At the PBE+D3(BJ) level, Cs2SnZnBr6 (space group I4/m) shows a calculated lowest direct band-gap energy E_dir of 1.882 eV.
According to PET-OMat-S (machine-learned potential), Chevrel phase Mo6CaS8 (uniaxially strained by -1.6% along [0001]) has a strain energy Es of 1.945 meV atom⁻¹ and a uniaxial stress (tension positive) of -2.284 GPa.
At the optB88-vdW level, InGaSSe (space group P-6m2) (-1.5% biaxial strain in the (0001) plane) shows a calculated lowest direct band-gap energy E_dir of 0.866 eV.
At the PBE level, a sheet of WMoSe4 (remark: without LO-TO splitting) shows a maximum zone-center phonon frequency (no LO-TO splitting) of 332 cm⁻¹.
At the SevenNet-0 (machine-learned potential) level, Y4ZnAs4O (space group P-43m) shows a VRH shear modulus G of 31.93 GPa, a modulus of elasticity (Hill average) of 81.43 GPa, an elastic stiffness constant C11 of 88.61 GPa, an elastic stiffness constant C12 of 46.16 GPa and an elastic stiffness constant C44 of 42.00 GPa.
At the mBJ level, Hf2SnSiO8 (space group Cmm2) ((010) in-plane biaxial strain of -1.5%) shows an electron effective mass m* of 0.58 mₑ.
At the PBEsol level, HMnO2 (space group I4/m) shows a net spin moment of 1.00 Bohr magnetons per atom.
According to PBEsol, Zr2NO (space group R-3m) has a lattice parameter a of 3.223 Å, a lattice constant c of 15.79 Å, a calculated density of 7.451 g/cm^3 and a mean nearest-neighbor separation of 2.253 Å.
According to PBEsol, Sc5AlN6 (space group P2/m) (uniaxially strained by -1% along [001]) has a volume of 10.7 Å3/atom.
According to r2SCAN+D3(BJ), titanium(III) oxide chloride (TiOCl) (space group Pmmn) has a volume of 16.1 Å3/atom. Experimentally, it has a volume of 17.14 Å³/atom (diffraction).
At the PET-OMAD-S (machine-learned potential) level, In2ZrN2S2 (space group P-6m2) shows a lowest optical-branch frequency at the BZ center (negative for an imaginary mode) of -203.6 cm⁻¹.
At the PBE+D3(BJ) level, Mo2N (space group R-3m) shows a volume of 11.8 Å3/atom. Experimentally, Mo2N (I41/amd) has a volume of 11.76 Å³/atom (diffraction).
According to PBE, Ga2AlN3 (space group R3) (+2.4% biaxial strain parallel to (0001), zero out-of-plane strain) has a static k value of 10.9.
At the PBEsol level, FeNiP (space group Pm) (remark: doubtful: it includes the strain energy of another functional's geometry) shows an enthalpy of formation of -0.57 eV atom⁻¹.
At the r2SCAN level, RbN2 (space group I4/mmm) ((100) in-plane biaxial strain of -1.5%) (remark: without LO-TO splitting) shows a maximum zone-center phonon frequency (no LO-TO splitting) of 2013 cm⁻¹.
According to PBEsol, B2 NiMn (space group Pm-3m) has a volume of 11.8 Å3/atom. Experiment gives it a volume of 13.23 Å³/atom (diffraction).
At the PBEsol level, Ba2TiPbO6 (space group Amm2) ((100) in-plane biaxial strain of +2.4%) shows a volume of 14.8 Å3/atom.
At the PBEsol level, YSc2In2N5 (space group R3m) ((0001) in-plane biaxial strain of +2%) shows a volume of 12.7 Å3/atom.
According to LDA, WNbAlC (space group P-3m1) has an enthalpy of formation of -0.32 eV atom⁻¹.
According to rev-vdW-DF2, Cd4SeS3 (space group P4/mmm) has a calculated density of 6.143 g/cm^3, a mean nearest-neighbor separation of 2.720 Å, a lattice parameter a of 3.910 Å, a lattice constant c of 11.05 Å and an avg. NN distance at the Cd site (3 neighbors) of 2.745 Å.
According to r2SCAN+rVV10, ZrHf2S4Se2 (space group P3m1) (+1% biaxial strain in the (0001) plane) has a hole effective mass mh* harmonically averaged over directions of 0.406 mₑ.
According to PBE, δ-molybdenum mononitride (space group P63mc) ((0001) in-plane biaxial strain of -2%) has a strain energy Es of 16.53 meV atom⁻¹ and a mean in-plane normal stress in the tension-positive convention of -12.84 GPa.
According to r2SCAN, Fe3Pd (space group P-6m2) has a near-Fermi-level density of states (DOS, window half-width ≈ 0.2 eV) of 1.036 states/eV per atom, a mean Fermi speed of 2.661 10⁵ m/s, a spin polarisation in the vicinity of the Fermi level of -73.35 % and a maximum atom-resolved spin moment of 2.990 Bohr magnetons.
At the HSE06@PBE level, B2 potassium iodide shows a calculated lowest direct band-gap energy E_dir of 4.495 eV. When KI (Fm-3m) is measured, the band gap is 6.34 eV.